{"compound": "CNNaO", "space_group": "R3m, rhombohedral", "system": "(11-20)-plane biaxial strain: +2%, cell clamped out of plane", "method": "PET-OMat-S (machine-learned potential)", "strain energy [meV/atom]": 2.687, "average in-plane normal stress (+ tensile, − compressive) [GPa]": 1.354}
{"compound": "CsCl-type InRh", "method": "LDA", "DOS within ~0.2 eV of E_F [states/eV per atom]": 0.560, "Fermi-surface average of v_F [10⁵ m/s]": 3.820}
{"compound": "calcite CaCO3", "space_group": "R-3c", "method": "PBE+D3(BJ)", "computed band-gap energy [eV]": 5.10}
{"compound": "ordered Cd0.5Zn0.5Te", "space_group": "P-4m2, tetragonal", "method": "PBE", "conduction-band effective mass [m₀]": 0.06}
{"compound": "tetragonal rutile O2Sn", "method": "GW (G0W0@PBE)", "computed band-gap energy [eV]": 2.28, "expt.": "band gap 3.5 eV (n-type electrode)"}
{"compound": "NaBiS2", "space_group": "R-3m", "method": "PBEsol", "calculated density [g/cc]": 5.238, "average nearest-neighbor distance [Å]": 2.842, "a-axis lattice constant [Å]": 4.015, "c [Å]": 20.17, "average nearest-neighbor distance at the 6-coordinate Na site [Å]": 2.907}
{"compound": "CdAs2", "space_group": "I4122", "method": "PBEsol", "frequency of the lowest Γ-point optical mode (negative values denote imaginary frequencies) [cm⁻¹]": 49.83, "lattice thermal conductivity at 300 K, averaged over x, y and z [W/(m·K)]": 3.147, "phonon thermal conductivity κ_ph in the plane normal to c at 300 K [W/(m·K)]": 2.345, "lattice thermal conductivity in the c direction at 300 K [W/(m·K)]": 4.752, "mean κ_lat of the monoisotopic crystal at T = 300 K [W/(m·K)]": 3.166}
{"compound": "In-Au-Cu-Sn compound InAuCuSn", "space_group": "P3m1, trigonal", "method": "PBEsol", "formation enthalpy [eV atom⁻¹]": -0.15}
{"compound": "Li8OSe3", "space_group": "Pm-3m, cubic", "method": "r2SCAN", "remark": "doubtful", "orientationally averaged effective hole mass (harmonic average) [m₀]": 0.880}
{"compound": "GeSiC2", "space_group": "P-4m2", "system": "+1% uniaxial strain along [001]", "method": "PET-MAD-S 1.6 (machine-learned potential)", "average volume per atom [Å³/atom]": 11.2}
{"compound": "Co-Ti compound CoTi2", "space_group": "Fm-3m, cubic", "method": "PBE", "average volume per atom [Å³/atom]": 16.3, "expt.": "CoTi2 (Fd-3m): volume 12.70 Å³/atom (diffraction)"}
{"compound": "rock-salt ScS", "space_group": "Fm-3m", "method": "PBE", "DOS within ~0.2 eV of E_F [states/eV per atom]": 0.540, "Fermi-surface average of v_F [10⁵ m/s]": 7.165, "Drude plasma energy ħω_p averaged over directions [eV]": 6.773, "ρ × λ (directional average) [10⁻¹⁶ Ω m²]": 8.427}
{"compound": "lutetium niobium oxide (LuNbO4)", "space_group": "I41/amd, tetragonal", "method": "LDA", "average volume per atom [Å³/atom]": 13.4}
{"compound": "Ti2Cd", "space_group": "I4/mmm", "system": "+1.6% biaxial strain in the (001) plane, other dimensions held", "method": "r2SCAN", "DOS within ~0.2 eV of E_F [states/eV per atom]": 0.551, "Fermi-surface average of v_F [10⁵ m/s]": 2.812, "Drude plasma energy ħω_p averaged over directions [eV]": 2.964, "c-axis unscreened plasma energy [eV]": 2.772, "ρ × λ (directional average) [10⁻¹⁶ Ω m²]": 21.54, "ρλ figure of merit for basal-plane transport [10⁻¹⁶ Ω m²]": 18.11}
{"compound": "zinc-blende BeTe", "system": "-2% strain applied along the [111] axis", "method": "PBEsol on HSE06 bands + SOC", "electron mobility (directional average, 300 K) [cm2/V·s]": 465.3, "electron mobility parallel to the applied stress at 300 K [cm2/V·s]": 393.6, "average electron mobility perpendicular to the stress at 300 K [cm2/V·s]": 501.2, "μ_h (300 K, directional average) [cm2/V·s]": 1111, "μ_h along the stress axis at 300 K [cm2/V·s]": 1854, "300 K mobility of holes averaged over directions perpendicular to the stress [cm2/V·s]": 739.6, "expt.": "unstrained BeTe (zincblende, F-43m): hole mobility 20 cm²/(V s) (298 K)"}
{"compound": "BLaNV", "space_group": "P4/nmm, tetragonal", "system": "in the LaNiBN lattice", "method": "r2SCAN", "DOS within ~0.2 eV of E_F [states/eV per atom]": 0.633}
{"compound": "rock-salt AsSn", "method": "r2SCAN", "λ_e-ph": 0.548, "average distance an electron travels between collisions at 300 K [nm]": 10.32, "expt.": "electron–phonon coupling constant 0.66 (single crystal, by McMillan's formula, inverted McMillan equation from Tc and calorimetric Debye temperature)"}
{"compound": "hexagonal Na3Sb", "system": "(0001) biaxial strain, ε = +1%", "method": "PBEsol", "frequency of the lowest Γ-point optical mode (negative values denote imaginary frequencies) [cm⁻¹]": 45.91}
{"compound": "HfNbC2", "space_group": "P-3m1", "method": "PBEsol", "calculated density [g/cc]": 10.02, "average nearest-neighbor distance [Å]": 2.294, "a-axis lattice constant [Å]": 3.177, "c [Å]": 5.599, "average nearest-neighbor distance at the 6-coordinate Hf site [Å]": 2.334}
{"compound": "rock-salt HRb", "space_group": "Fm-3m, cubic", "method": "PBEsol", "orientationally averaged effective hole mass (harmonic average) [m₀]": 0.826, "VRH shear modulus G [GPa]": 9.15, "polycrystalline Young's modulus (Hill) [GPa]": 22.06, "single-crystal elastic constant C11 [GPa]": 28.38, "single-crystal elastic constant C12 [GPa]": 4.59}
{"compound": "Na", "space_group": "Im-3m, cubic", "system": "applied [110]–[001] shear of +6.75%", "method": "RPBE", "computed band-gap energy [eV]": 0.00, "expt.": "unstrained Na (bcc, Im-3m): band gap 0 eV (a metal, no gap)"}
{"compound": "rock-salt FLi", "method": "PBEsol", "conduction-band effective mass [m₀]": 0.89}
{"compound": "wurtzite AlN", "system": "-0.75% strain applied along the [11-20] axis", "method": "PET-MAD-S 1.6 (machine-learned potential)", "strain energy [meV/atom]": 0.587, "uniaxial stress (+ tensile, − compressive) [GPa]": -2.477}
{"compound": "rhombohedral Al4C3", "system": "under 20 GPa", "method": "PBEsol", "volume strain ε_V [%]": -9.493}
{"compound": "Ba2FN", "space_group": "R-3m, rhombohedral", "method": "PBEsol", "average volume per atom [Å³/atom]": 22.5}
{"compound": "CdO6Sb2", "space_group": "P-31m, trigonal", "method": "HSE06@PBE", "computed smallest direct gap [eV]": 3.608}
{"compound": "AlB2N3", "space_group": "I-4m2, tetragonal", "system": "(001) biaxial strain, ε = +1.6%", "method": "revPBE", "average volume per atom [Å³/atom]": 7.7}
{"compound": "W-Ta compound W2Ta", "space_group": "P-3m1, trigonal", "method": "EAM (force field)", "frequency of the lowest Γ-point optical mode (negative values denote imaginary frequencies) [cm⁻¹]": 112.4}
{"compound": "Ti-Cd compound TiCd", "space_group": "P4/nmm, tetragonal", "system": "(001) biaxial strain, ε = +1%", "method": "PET-MAD-S 1.6 (machine-learned potential)", "strain energy [meV/atom]": 1.231, "average in-plane normal stress (+ tensile, − compressive) [GPa]": 0.991}
{"compound": "rock-salt SeSr", "space_group": "Fm-3m, cubic", "system": "under 4 GPa", "method": "PBE", "computed smallest direct gap [eV]": 2.647, "expt.": "SeSr (NaCl type, Fm-3m) at ambient pressure: smallest direct gap 4.47 eV (single crystal, 2 K, direct gap at X point)"}
{"compound": "Ru-Cu compound RuCu", "space_group": "P-6m2, hexagonal", "method": "r2SCAN", "formation enthalpy [eV atom⁻¹]": 0.34}
{"compound": "L12 Ag3Mg", "system": "(001) biaxial strain, ε = -1.6%", "method": "PET-OMat-S (machine-learned potential)", "average volume per atom [Å³/atom]": 17.8, "expt.": "unstrained Ag3Mg (Pm-3m): volume 17.34 Å³/atom (diffraction)"}